Benchmark for C8H16O4 (I4)

Volume. Calculations give 7.59 Å³/atom with r2SCAN+rVV10. Experiment gives 8.06 Å³/atom (150 K, diffraction).